First-principles data

With rev-vdW-DF2, we obtain for Pd3AlPb2Cl2 in Imm2 an average volume per atom of 22.7 Å^3/atom.

With GGA-PBEsol, we obtain for ilmenite-type manganese metastannate in R-3, no. 148 (+0.75% uniaxial deformation along [1-100]) a magnetic moment of 0.00 μ_B/atom.

Calculations on IrCS4 in P21/c (-0.75% uniaxial strain along [100]) with GGA-PBEsol yield a longest C–neighbour distance in the first coordination sphere of 1.572 angstrom and a mean transverse strain ε_trans of 0.078 %.

With GFN1-xTB (tight binding), we obtain for B3NP2 in Imm2, no. 44 an average volume per atom of 9.7 Å^3/atom.

Calculations on ordered Ta0.25Nb0.75Se2 in P2/m, no. 10 ((100) in-plane biaxial strain of +0.5%) with r²SCAN yield a theoretical band-gap energy of 0.00 eV.

Calculations on a free-standing 2D crystal of NbSSe with r²SCAN (remark: doubtful) yield a work function of 6.01 eV.

Calculations on WPt2Si3 in Pmc2_1, no. 26 with GGA-PBEsol yield an average volume per atom of 14.6 Å^3/atom.

In experiments on BN (hexagonal (layered), P63/mmc), the smallest direct gap is 6.42 eV (film, 300 K, photocurrent excitation spectroscopy). Calculations on BN in P-6m2 with HSE03 yield a theoretical direct gap Eg,dir of 5.572 eV.

With MACE-MPA-0 (machine-learned potential), we obtain for MoWFe2Ga4Ge4 in I-42m, no. 121 an average volume per atom of 15.6 Å^3/atom.

Experiment gives Ag (Fm-3m) a volume of 16.87 Å³/atom (diffraction). With PBEsol+SOC, we obtain for 3C-silver an average volume per atom of 16.6 Å^3/atom.

Calculations on TiTa2Co9 in P4/mmm, no. 123 with WC yield a DOS within ~0.4 eV of EF of 1.113 states/eV per atom.

Calculations on Cs2IBr in P4/mmm with GGA-PBE yield an E_form of -1.74 eV/atom.